We ran r²SCAN on Co4TiW (F-43m) (+2.25% (111) biaxial strain) and found that its magnetic moment is 1.1 μB/atom.
When CaCd4Sb4Ti (P2/m) (+2.4% uniaxial strain parallel to [010]) is calculated with PW91, the magnetic moment is 0.2 μB/atom.
We ran GGA-PBE on NiCr2O4 (Fd-3m) and found that its magnetic moment is 0.6 μB/atom. In experiments on it, the saturation moment per atom is 0.0471 μB (spinel).
When cubic O3RuSr is calculated with GGA-PBEsol, the magnetic moment is 0.3 μB/atom. Experiment gives O3RuSr (orthorhombic perovskite, Pnma) a saturation moment per atom of 0.32 μB (single crystal, magnetization).
When Co3Ir2Ni (C2/m) (+2.4% uniaxial strain parallel to [001]) is calculated with GGA-PBE, the magnetic moment is 1.0 μB/atom.
When Fe2MgScY4 (R-3m) is calculated with optB88-vdW, the magnetic moment is 0.3 μB/atom.
We ran GGA-PBEsol on a 2D form of HfS4V (lattice fixed to that of HfVSe4) and found that its magnetic moment is 0.2 μB/atom.
We ran AM05 on FeMnPd6 (Fm-3m) (lattice fixed to that of MnFeNi6) and found that its magnetic moment is 1.0 μB/atom.